First-principles data

We ran N12-SX on the (100) surface of MgSeO4 [I-4] (5.4 Å film) and found that its theoretical E_g^dir is 5.878 eV.

We ran PBEsol on a scandium dopant on a barium site in tetragonal Ba2Nb5O9 [P4/mmm] (1 in 4) and found that its density of states N(E) averaged over approximately E_F ± 0.4 eV is 0.215 states/eV per atom.

When tetragonal TiNb2Sn [P42/mmc] is calculated with BLYP (remark: doubtful: the average over energy may be far from the value at the Fermi level itself, and can even change the other way), the density of states N(E) averaged over approximately E_F ± 0.4 eV is 1.263 states/eV per atom.

When tetragonal Ti2MnFeRh2Al2 [P-4m2] is calculated with PBEsol, the a-axis length is 4.190 Å and the lattice parameter c is 5.913 Å.

We ran HSE06 on the (110) face of tetragonal ZrTi2Mn [P4/mmm] (8.5 Å film) (remark: doubtful: it includes the strain energy of another functional's geometry) and found that its specific surface energy is 2.07 J/m².

We ran r²SCAN on the (001) face of orthorhombic Zr6NO2 [Pnnm] (9.7 Å film) and found that its specific surface energy is 1.84 J/m².

When a (100) film of Zr2PtSi2Ge (about 8 Å thick (on the ordered crystal's own axes)) is calculated with PBEsol, the density of states N(E) averaged over approximately E_F ± 0.2 eV is 0.562 states/eV per atom.

When orthorhombic KLiCu2Br4 [I222] is calculated with PBEsol, the reciprocal of the direction-averaged inverse hole effective mass is 0.998 m₀, the shear modulus (VRH average) is 5.60 GPa, the Hill Young's modulus E_H is 14.59 GPa, the Voigt-Reuss-Hill Poisson ratio ν_VRH is 0.303 and the longitudinal sound velocity v_l (polycrystalline) is 2.279 km s⁻¹.

We ran r²SCAN on orthorhombic Sr2Au [Pnnm] and found that its a-axis length is 7.252 Å, its lattice parameter b is 7.589 Å, its lattice parameter c is 4.530 Å, its crystal density is 4.958 g/cc, its mean nearest-neighbour distance is 3.124 Å and its separation of the closest pair of atoms is 3.124 Å.

When a neutral S vacancy (site 2 of 4) in Pb6S4SeTe [Cm] (36-atom cell) is calculated with LDA, the theoretical largest energy gap near the Fermi level is 0.561 eV and the theoretical gap between the highest occupied and lowest unoccupied levels is 0.561 eV.

We ran LDA on orthorhombic ZnPbAsSb [I212121] and found that its formation enthalpy is 0.12 eV/atom.

We ran PBEsol on monoclinic SnPb3O8 [Pm] and found that its theoretical E_g is 0.00 eV.

We ran HSE06 on the (11-20) surface of MnCuGa [P-6m2] (4.1 Å film) and found that its theoretical E_g is 0.00 eV.

When a neutral Ga-on-Ag antisite in Ag2InGaTe4 [I-42m] (32-atom cell, from the pure elements) is calculated with PBEsol, the formation energy E_f is 0.70 eV.

When a magnesium dopant on a hafnium site in orthorhombic perovskite strontium hafnium oxide [Pnma] (1 in 8) is calculated with HSE06, the theoretical largest energy gap near the Fermi level is 4.386 eV, the theoretical gap between the highest occupied and lowest unoccupied levels is 1.059 eV, the cell spin magnetic moment is 2 Bohr magnetons and the maximum spin magnetic moment on a single atom is 0.714 Bohr magnetons. In the lab, SrHfO3 (Pnma) shows a band gap of 6.1 eV (film, spectroscopic ellipsometry).

When a gold dopant on a silicon site in orthorhombic zinc silicon nitride [Pna21] (1 in 8) is calculated with PBEsol, the cell spin magnetic moment is 3 Bohr magnetons and the maximum spin magnetic moment on a single atom is 0.647 Bohr magnetons.

When tetragonal TiNi8 [I4/mmm] is calculated with SevenNet-0 (machine-learned potential), the min. optical phonon freq. at Γ (imag. as negative) is 168.7 cm^-1.

We ran PBEsol on orthorhombic ordered Ta0.9375Nb0.0625 [Cmmm] and found that its density of states N(E) averaged over approximately E_F ± 0.4 eV is 1.331 states/eV per atom.

We ran PBEsol on Ta substituting for Ti in δ′-Ti2N [I41/amd] (1 in 20) and found that its substitutional energy is 0.72 eV.

We ran HSE06 on the (11-20) face of rhombohedral InGa3PAs3 [R3m] (6.1 Å film) and found that its theoretical E_g^dir is 1.211 eV.

We ran PBEsol on orthorhombic MgPd2As [Cmcm] and found that its volume is 16.1 Å3/atom.

We ran PBEsol on the (001) face of triclinic Sr3Zn3Ga [P-1] (14.6 Å film) and found that its density of states N(E) averaged over approximately E_F ± 0.2 eV is 0.706 states/eV per atom.

We ran HSE06 on a phosphorus dopant on an oxygen site in ferroelectric lithium metaniobate (1 in 24) and found that its theoretical gap between the highest occupied and lowest unoccupied levels is 1.702 eV, its cell spin magnetic moment is 1 Bohr magnetons and its maximum spin magnetic moment on a single atom is 0.442 Bohr magnetons.

We ran r²SCAN+SOC on the (100) face of tetragonal Zr2TaSi2 [P4/mbm] (17.1 Å film) and found that its density of states N(E) averaged over approximately E_F ± 0.2 eV is 0.645 states/eV per atom.